Computed values

Compound; Theory; Calculated E_gap [eV]; measured
MgO; DFT (PBE); 4.48; band gap 7.83 eV (rock salt)